Simulation summary

NbScO4 in P-4m2, No. 115 by DFT-PBEsol → energy of formation -3.1 eV per atom
InB2AlN4 in P-4m2 by DFT-r2SCAN → shear modulus (Hill average) 144.3 GPa, Young's modulus (Hill average) 362.4 GPa, elastic constant C11 485.1 GPa, elastic constant C12 63.27 GPa, elastic constant C13 165.2 GPa
Ag in Fm-3m, No. 225, at 6 GPa by DFT-PBE → volume 17 Å³ per atom [observed: Ag (Fm-3m) at ambient pressure: volume 16.87 Å³/atom (diffraction)]
Mo2Re2TaP5 in Amm2, No. 38, at 2.5 GPa by DFT-PBE → longest distance from Ta to its first shell of neighbours 2.491 Å, change in volume -1.105 %
Ge3Si3N8 in C2, No. 5, +1.5% biaxial strain in the (100) plane by DFT-PBEsol (remark: doubtful) → hole mass (harmonic mean over directions) 1.327 m_e
Al4TiCo2 in Cm, No. 8, -1.5% uniaxial strain along [001] by DFT-r2SCAN → density of states within about 0.2 eV of the Fermi level 0.555 states/eV per atom, energy relative to the unstrained cell 1.454 meV/atom, uniaxial stress, positive in tension -2.292 GPa
Al3ScN4 in Pm-3m, No. 221, +2% uniaxial strain along [110] by DFT-PBE → volume 9 Å³ per atom
GeSc2Te4, sheet, +2.4% uniaxial strain along a shortest lattice vector by WC → electron affinity 4.6 eV
Ti2HfBa3O9 in Pmm2, No. 25 by SevenNet-0 (machine-learned potential) (remark: without LO-TO splitting) → top optical phonon 697 cm⁻¹
cubic perovskite SnCsI3 by GW (G0W0@PBE) → calculated band gap 0.8 eV
Sn2SrPbO6 in Pmm2, No. 25 by DFT-PBE → elastic Debye temperature 423.1 K
NbTiN2 in P-6m2, No. 187 by DFT (LDA) → net moment 0.0 μB per atom
L12 SiNi3 by DFT-PBE → energy of formation -0.5 eV per atom [observed: formation enthalpy -148.5 kJ/mol (L12)]
PtFeP in P-62m, No. 189 by LAK → density of states within about 0.2 eV of the Fermi level 0.320 states/eV per atom, spin polarisation near the Fermi level 32.87 %, largest spin moment on one atom 3.070 μB
MoWS4, ultrathin sheet by LDA+SOC → ionization potential 5.9 eV
Ga2AlN3 in P3m1, +2.4% uniaxial strain along [0001], other dimensions held by SevenNet-0 (machine-learned potential) → energy relative to the unstrained cell 7.255 meV/atom, uniaxial stress, positive in tension 8.390 GPa
4H-Au in P63/mmc, +1.5% uniaxial strain along [0001], other dimensions held by DFT-PBEsol (remark: doubtful) → energy relative to the unstrained cell 2.210 meV/atom
zinc-blende GaSb in F-43m, No. 216 by PET-OMat-S (machine-learned potential) → shear modulus (Hill average) 30.09 GPa, Young's modulus (Hill average) 74.00 GPa, elastic constant C11 74.13 GPa, elastic constant C12 31.42 GPa, elastic constant C44 37.85 GPa, Poisson's ratio (Hill average) 0.230 [observed: shear modulus 34.2 GPa (isotropic average of measured elastic constants), Young's modulus 85 GPa (polycrystal, 298 K), C11 88.39 GPa (single crystal, 298 K), C12 40.33 GPa (cubic, single crystal, 298 K), C44 44.4 GPa, Poisson's ratio 0.3 (sphalerite)]
CuPt-ordered InAlP2 in R3m by DFT-PBE → static permittivity 12
3R-WS2 in R3m by MACE-MPA-0+D3(BJ) (machine-learned potential) → volume 18 Å³ per atom [observed: volume 17.74 Å³/atom (diffraction)]
In4TeSeS2 in P3m1, No. 156 by revPBE+D3(BJ) (remark: doubtful: the gap is so narrow that the bands may be crossed or inverted) → calculated smallest direct gap 0.098 eV
Pt3PdGe4 in Pm, No. 6 by PET-OMAD-S (machine-learned potential) → volume 16 Å³ per atom
alpha-FeF3 by RPBE (remark: not the ground state) → volume 13 Å³ per atom [observed: volume 12.98 Å³/atom (diffraction)]
Pb3Fe2O8 in C2, No. 5 by PBE+U → volume 16 Å³ per atom
RuWO5 in I4mm by DFT-PBEsol → net moment 0.1 μB per atom
B20 CoSi in P213, -3% biaxial strain in the (001) plane by GFN1-xTB (tight binding) → lowest optical phonon at the zone centre (negative if imaginary) 162.1 cm⁻¹
In2PAs in P-4m2, No. 115, +3% biaxial strain in the (001) plane by DFT-PBE → lattice constant a 4.420 Å, lattice constant c 5.873 Å, density 4.855 g/cm³, mean distance to the nearest neighbour 2.639 Å, shortest distance from In to its first shell of neighbours 2.625 Å, longest distance from In to its first shell of neighbours 2.682 Å
Nb5TaC2N4 in C2/m, No. 12, -0.8% biaxial strain in the (010) plane by DFT-r2SCAN → density of states within about 0.4 eV of the Fermi level 0.334 states/eV per atom, energy relative to the unstrained cell 2.694 meV/atom, mean in-plane stress, positive in tension -4.828 GPa
Zr2SiGe in Pmmm, No. 47 by DFT-PBE → volume 19 Å³ per atom
Sn3GeS4 in Cm, No. 8 by DFT (LDA) → mean electron mass 0.29 electron masses
Ge3Si7 in Cm, No. 8 by SevenNet-0 (machine-learned potential) → bulk modulus 78 GPa
VTiB in Pnma, No. 62 by DFT-PBE → volume 12 Å³ per atom